How well do first-principles methods describe C10H4Br2N4S4 (P21/c)?

Volume
- measured: 15.41 Å³/atom (296 K, diffraction)
- calculated, r2SCAN+D4: 15.09 Å³/atom
- calculated, HSE06+D3(BJ): 14.99 Å³/atom
- calculated, rVV10: 14.94 Å³/atom
- calculated, DFT-LDA: 13.83 Å³/atom
- calculated, r2SCAN+D3(BJ): 14.82 Å³/atom
- calculated, r2SCAN+rVV10: 14.78 Å³/atom